Calculated properties

Formula; Symmetry; Case; Theory; Remark; Result; lab value
platinum(II) oxide; #62; -; DFT-r2SCAN; -; volume 12 Å³ per atom; PtO (P42/mmc): volume = 12.34 Å³/atom (diffraction)
AsAuMoS; #160; -; r2SCAN+rVV10; -; net magnetic moment 0.0 μB per atom; -
As2Cu15O20; #12; -; DFT-r2SCAN; the magnetic order is undecided; "largest atomic moment 0.65 μB; magnetisation 0.03 T; lead of parallel spins over the best other order -39 meV per magnetic atom"; -
LuBi2Pa3O12; C2/m; -; DFT-HSE06; -; volume 13 Å³ per atom; -
AgMoO5Sc; #12; -; DFT-r2SCAN; -; "density 4.17 g/cm³; energy above competing phases 40 meV/atom; cohesive energy 5.63 eV/atom"; -
Sc4C3; I-43d; -; diffusion Monte Carlo on cohesion (with LDA's fixed nodes, against r2SCAN); -; correction by diffusion Monte Carlo to the cohesive energy -0.18 eV per atom; -
Nb2Mn3Ge; P63/mmc; double counting: fixed, bands: r2scan, kelvin: 600; r2SCAN+DMFT at 600 K with a fixed double counting, paramagnetic; -; "paramagnet's gap by DMFT 0.0 eV; paramagnet's largest lasting local moment along one axis by DMFT 1.23 μB; largest instantaneous local moment along one axis by DMFT 2.32 μB"; -
tungsten tetraboride; #71; (0 0 1) surface; DFT-r2SCAN; -; surface energy 2.6 J/m²; -
CdSe2Zn; #122; -; DFT-r2SCAN; -; formation energy -0.8 eV per atom; -
BiMnNi2; #53; -; r2SCAN+rVV10; -; "density 8.91 g/cm³; energy above competing phases 59 meV/atom; cohesive energy 4.07 eV/atom; states at Fermi level 0.39 per eV per atom"; -
Mn4Ni; #87; (1 0 0) surface; DFT-r2SCAN; -; surface energy 1.8 J/m²; -
chromium vanadate; #9; -; r2SCAN+U; -; formation energy -2.3 eV per atom; -